BaMn2P2 in I4/mmm, No. 139 / PBE0 (remark: in its own antiferromagnetic order) / magnetization M 0.00 μB per atom
hexagonal AlCe3 / r2SCAN0 / magnetization M 1.09 μB per atom
FeGeH6O6 in P1, No. 1 / DFT (PBEsol) / magnetization M 0.29 μB per atom
AlB2-type vanadium diboride / r2SCAN+D3 / magnetization M 0.00 μB per atom
Fe2Ge3 in P-4c2, No. 116 / HSEsol / magnetization M 0.00 μB per atom
ferrosilite (ferrous metasilicate) in Pbca, No. 61 / revPBE+D3 (remark: D3 may have made this false; it relaxed far from the starting structure; in its own antiferromagnetic order) / magnetization M 0.00 μB per atom
cubic Laves phase Co2Hf / DFT (PBE) / magnetization M 0.41 μB per atom
Mo3Sb7 in Im-3m / B3LYP / magnetization M 0.00 μB per atom
Fe2Mo3O8 in P63mc / RPBE (remark: in its own antiferromagnetic order) / magnetization M 0.00 μB per atom
CrSb2 in Pnnm / optB88-vdW (remark: in its own antiferromagnetic order) / magnetization M 0.00 μB per atom [observed: CrSb2 (I4/mcm): saturation moment per atom = 0.4 μB (saturation moment)]
osbornite (titanium nitride) / revPBE / magnetization M 0.00 μB per atom
melonite (nickel ditelluride) / PBE+D3 (remark: D3 may have made this false) / magnetization M 0.00 μB per atom
TiOBr (titanium oxybromide) in Pmmn, No. 59 / PBE0 (remark: in its own antiferromagnetic order) / magnetization M 0.00 μB per atom
C15 HfV2 in Fd-3m, No. 227 / r2SCAN+D4 (remark: in its own antiferromagnetic order) / magnetization M 0.00 μB per atom
B2 IrLu in Pm-3m, No. 221 / PBE0 / magnetization M 0.00 μB per atom
La3S4 in I-43d, No. 220 / BLYP / magnetization M 0.00 μB per atom